When HfO2: monoclinic HfO2 with 1 Cu, 1 F and 1 H added, and 1 O removed, in charge state +1, structure f0d6e6 is calculated with our DFT code (PBEsol), the total energy change from the initial state is -1.66 eV.
When Pa₃O₄N₂Br [R-3m, No. 166] is calculated with DFT (PBE), the formation energy per atom is -2.80 eV per atom.
We ran DD-r2SCANH with spin-orbit coupling on PbF2 [Fm-3m] and found that its calculated Eg is 6.87 eV. As measured, it has a band gap of 5.0 eV (CaF2 type, approximate).
When LiNbB₂O₆ [P2₁, No. 4] is calculated with r2SCAN meta-GGA, the D_calc is 2.88 g/cm^3 and the atomisation energy per atom is 6.39 eV per atom.
We ran our DFT code (PBE) on the B-type CoSi₂ contact to 1.95 × 10²⁰ cm⁻³ doped Si with 1/3 monolayer of As in atomic plane 2 and found that its n-type SBH is 0.0802 eV, its work per unit area to separate the interface into two free surfaces is 2.66 J/m2, its energy depth of EF within the slab's own electronic bands is 0.00 eV and its log10 specific contact resistivity, p-type is -8.20 Ω cm².
When cubic perovskite AgMgF₃ is calculated with r2SCAN meta-GGA, the D_calc is 5.25 g/cm^3, the E_hull (compound itself excluded from the hull) is 15 meV/atom and the atomisation energy per atom is 4.20 eV per atom.
We ran r2SCAN meta-GGA on A-type Am₂O₃ and found that its formation energy per atom is -3.19 eV per atom. In the lab, Am2O3 (phase not stated) shows a formation enthalpy of -1692 kJ/mol.
When Ca2P2Se6 [P21/c] is calculated with r2SCAN+rVV10, the net magnetic moment μ is 0.00 μB/atom.
We ran HSE06 hybrid DFT on GaAlO₃ [Pna2₁, No. 33] and found that its calculated Eg is 5.46 eV. Measurements on GaAlO3 (alloy, R-3c) find a band gap of 6.45 eV (film, XPS energy-loss onset).
When GeF₂I(CN) is calculated with VASP (PBE-MBD), the E_lat is 62.5 kJ/mol.
When LuRu₃B₂ [P6/mmm, No. 191] is calculated with r2SCAN meta-GGA, the mean atomic volume is 12.9 A^3/atom. Experiment gives it a volume of 12.88 Å³/atom (diffraction).
We ran PBE hop and exchange barriers with kinetic Monte Carlo on Pd(100) exposed to Ag at a flux of 0.5 ML/s at 285 K and found that its fraction of atoms exchanged into the seed layer is 0.0 %.